Computed values

- Mn3WP2As2 in Pm, +3.6% biaxial strain in the (001) plane: PET-OMat-S (machine-learned potential) mean atomic volume 14.7 Å3/atom
- trigonal indium gallium aluminum antimonide In3Ga2AlSb6 in P3m1, trigonal, P3m1 configuration, 12% heteroatomic pairs: DFT-PBEsol volumetric mass density 5.423 g/cm^3, mean nearest-neighbor separation 2.706 angstrom, length of lattice vector a 4.476 angstrom, c-axis lattice parameter 43.83 angstrom
- trigonal ZrSi5Ge6 in P3m1, trigonal: DFT-PBEsol mean atomic volume 22.4 Å3/atom
- α-beryllium chloride in Ibam, orthorhombic: r2SCAN+D3(BJ) maximum distance from Be to its first-shell neighbors 2.026 angstrom
- cubic manganese iridium germanide Mn4Ir7Ge6 in Im-3m, cubic: DFT-PBE highest spin moment of any atom 3.790 μB; vs measured: ordered moment 4.11 μB (for Mn, 10 K, neutron powder diffraction)
- tetragonal intermetallic MoNi in P4/mmm, tetragonal, (001) biaxial strain, ε = -0.8%: MACE-MPA-0 (machine-learned potential) energy difference ΔE with respect to the unstrained lattice 1.888 meV per atom, mean in-plane stress σ∥ (positive = tensile) -2.927 GPa
- monoclinic hafnium titanium molybdenum nitride Hf3Ti2MoN6 in Pm, monoclinic: DFT (LDA) density of states within about 0.4 eV of the Fermi energy 0.378 states/eV per atom
- orthorhombic zirconium nickel zinc germanide Zr2Ni2ZnGe in Amm2, orthorhombic, [010] axis strained uniaxially by +1%: DFT-PBE length of lattice vector a 8.177 angstrom, unit-cell edge length b 5.180 angstrom, c-axis lattice parameter 8.788 angstrom, volumetric mass density 7.813 g/cm^3, mean nearest-neighbor separation 2.610 angstrom, smallest first-neighbour distance of zirconium 2.809 angstrom
- FeNiB in Ima2, +2.4% biaxial strain in the (001) plane: DFT-PBEsol maximum distance from Fe to its first-shell neighbors 2.776 angstrom, strain component in the direction normal to (001) -2.146 %
- tetragonal sodium manganese cobalt arsenide Na2MnCoAs2 in P-4m2, tetragonal, (110) biaxial strain, ε = -1.6%: DFT-PBEsol (remark: doubtful) length of lattice vector a 3.869 angstrom, c-axis lattice parameter 6.877 angstrom, volumetric mass density 4.998 g/cm^3, mean nearest-neighbor separation 2.544 angstrom, smallest first-neighbour distance of manganese 2.361 angstrom, maximum distance from Mn to its first-shell neighbors 2.361 angstrom
- tetragonal barium tin titanium oxide Ba3Sn2TiO9 in P4/mmm, tetragonal: DFT-r2SCAN CBM effective mass 0.27 m_e
- monoclinic Si2CO6 in C2, monoclinic, (001) biaxial strain, ε = -0.5%: DFT (LDA) maximum distance from O to its first-shell neighbors 1.609 angstrom, strain component in the direction normal to (001) 0.293 %
- rhombohedral SbGaSe2Te in R3m, rhombohedral: PBE+D3(BJ) mean atomic volume 25.6 Å3/atom
- orthorhombic Sn3SiO8 in Cmmm, orthorhombic: PBE0 calculated band-gap energy 3.78 eV
- Y3In2N5 in R-3m: DFT-PBE harmonic average of the effective mass of holes over crystal directions 0.603 m_e, G_Hill 81.73 GPa, modulus of elasticity (Hill average) 209.0 GPa, second-order elastic constant C11 303.1 GPa, second-order elastic constant C12 97.92 GPa
- trigonal thallium lithium indium chloride Tl2LiInCl6 in P-3m1, trigonal, [0001] axis strained uniaxially by -2%: DFT-PBE mean atomic volume 28.3 Å3/atom
- L12 Mg3In in Pm-3m, cubic: r2SCAN+rVV10 density of states within about 0.2 eV of the Fermi energy 0.366 states/eV per atom, mean Fermi velocity ⟨vF⟩ 10.86 10⁵ m/s
- rhombohedral manganese nickel zinc silicide Mn2Ni4ZnSi in R-3m, rhombohedral, in the Mn2Ni4HgSi lattice: optB88-vdW density of states within about 0.2 eV of the Fermi energy 0.650 states/eV per atom, spin polarization ratio near the Fermi energy -23.57 %, highest spin moment of any atom 3.358 μB
- orthorhombic iron mercury germanide Fe5Hg3Ge2 in Cmcm, orthorhombic: DFT-PBE mean atomic volume 16.1 Å3/atom
- Cu2NiSe3 in P-6m2: MACE-MPA-0 (machine-learned potential) ΔEf -0.10 eV per atom
- hexagonal chromium(II) selenide in P6_3/mmc, hexagonal: DFT-PBEsol volumetric mass density 6.709 g/cm^3, mean nearest-neighbor separation 2.531 angstrom, length of lattice vector a 3.569 angstrom, c-axis lattice parameter 5.879 angstrom, mean distance between the chromium site and the 6 closest atoms 2.531 angstrom; vs measured: density 6.1 g/cm³ (hexagonal, 298 K), a = 3.71, c = 6.03 Å (NiAs type)
- anatase-type stannic oxide in I4_1/amd, tetragonal: DFT-PBEsol length of lattice vector a 4.015 angstrom, c-axis lattice parameter 10.26 angstrom, volumetric mass density 6.051 g/cm^3, mean nearest-neighbor separation 2.065 angstrom, smallest first-neighbour distance of tin 2.065 angstrom, maximum distance from Sn to its first-shell neighbors 2.083 angstrom; vs measured: SnO2 (phase not stated): density 6950 kg/m³ (tetragonal)
- orthorhombic intermetallic PtMgPb in Imma, orthorhombic: PET-OMAD-S (machine-learned potential) mean atomic volume 20.3 Å3/atom
- orthorhombic intermetallic Au2PbBi2 in Cmcm, orthorhombic, in the Au2PbSb2 lattice: DFT-PBE mean nearest-neighbor separation 2.750 angstrom, mean distance between the bismuth site and the 4 closest atoms 2.991 angstrom
- monoclinic zirconium platinum sulfide ZrPtS4 in C2/m, monoclinic: PET-OMat-S+D3(BJ) (machine-learned potential) (remark: without LO-TO splitting) top zone-centre optical mode 358 cm-1
- AlB3N2P2, 2D form: SCAN EA 3.55 eV
- tetragonal yttrium indium nitride Y2InN3 in I4/mmm, tetragonal: DFT-PBE mean atomic volume 14.2 Å3/atom
- orthorhombic hafnium tin sulfide HfSnS4 in Cmmm, orthorhombic, (001) biaxial strain, ε = +1.5%: DFT-PBEsol density of states within about 0.2 eV of the Fermi energy 0.061 states/eV per atom, energy difference ΔE with respect to the unstrained lattice 3.696 meV per atom, mean in-plane stress σ∥ (positive = tensile) 1.814 GPa
- normal spinel cobalt gallate, [110] axis strained uniaxially by -1%: DFT-PBE CBM effective mass 0.34 m_e
- BaAgAs in P63/mmc, +0.75% uniaxial strain along [0001]: DFT-PBE energy difference ΔE with respect to the unstrained lattice 0.226 meV per atom, applied uniaxial stress (σ > 0 for tension) 0.416 GPa
- rhombohedral zinc hafnium phosphide ZnHfP2 in R3m, rhombohedral: PET-MAD-S 1.6 (machine-learned potential) mean atomic volume 22.5 Å3/atom
- tetragonal strontium molybdenum iron oxide Sr4MoFe3O12 in P4/mmm, tetragonal, [100] axis strained uniaxially by -1.5%: PET-OMat-S (machine-learned potential) mean atomic volume 12.4 Å3/atom